Computed values

WB2 (R-3m) by PBEsol => electronic density of states near the Fermi level (within about 0.2 eV) 0.123 states/eV per atom, polycrystalline shear modulus in the Voigt-Reuss-Hill approximation 249.0 GPa, VRH Young's modulus 595.0 GPa, single-crystal elastic constant C11 570.8 GPa, single-crystal elastic constant C12 189.3 GPa, single-crystal elastic constant C13 129.1 GPa
ZnKAs (P63/mmc) by vdW-DF-cx => mean atomic volume 26 Å³ per atom [observed: volume = 26.43 Å³/atom (diffraction)]
YLaO2H2 (P-4m2), 2 + 2 superlattice by LDA => static dielectric constant ε_0 16
BeCsBrCl2 (Cc) by PBEsol => lowest optical-branch frequency at the BZ center (negative for an imaginary mode) 34.03 1/cm, relative permittivity ε_r (electronic contribution, averaged over directions) 2.689, polarization-averaged long-wavelength refractive index 1.640
Heusler VNi2Sn (Fm-3m) by LDA => magnetization M 0.1 Bohr magnetons per atom
ordered Sn0.5Ge1.5C (Cm) by SevenNet-0 (machine-learned potential) (remark: doubtful: it relaxed to a cell whose proportions differ from the given one's by over 8%) => bulk modulus B 40 GPa
BeCdGe2Bi4 (I-4) by r²SCAN => electronic density of states near the Fermi level (within about 0.2 eV) 0.087 states/eV per atom
CuAuLaCa (P3m1) by HSE06 => mean atomic volume 27 Å³ per atom
SrOBr (C2/m) by r2SCAN+D3(BJ) => lowest optical-branch frequency at the BZ center (negative for an imaginary mode) 60.24 1/cm
cubic BaF2 (Fm-3m), +1.6% biaxial strain in the (110) plane, other dimensions held by r²SCAN => E(ε) − E(0) 3.165 meV per atom, direction-averaged in-plane stress σ_ip (positive for tension) 2.096 GPa
AlGaO3 (R3m), at 1 GPa by r2SCAN+D3(BJ) => mean atomic volume 10 Å³ per atom
W3S8O (Cmmm), at 6 GPa by AM05 => electronic density of states near the Fermi level (within about 0.4 eV) 0.540 states/eV per atom
ZnSiN2 (R3m), on the lattice of ZnGeN2 by HSE06 => theoretical energy band gap 1.6 eV
CuCoLa2C (P4/mmm) by PBEsol (remark: without LO-TO splitting) => ω_max(Γ) 798 1/cm
HfTaSi2C4 (P3m1) by r²SCAN => mean atomic volume 13 Å³ per atom
Al6PAs5 (C222), -0.75% biaxial strain in the (001) plane by r²SCAN (remark: without LO-TO splitting) => ω_max(Γ) 426 1/cm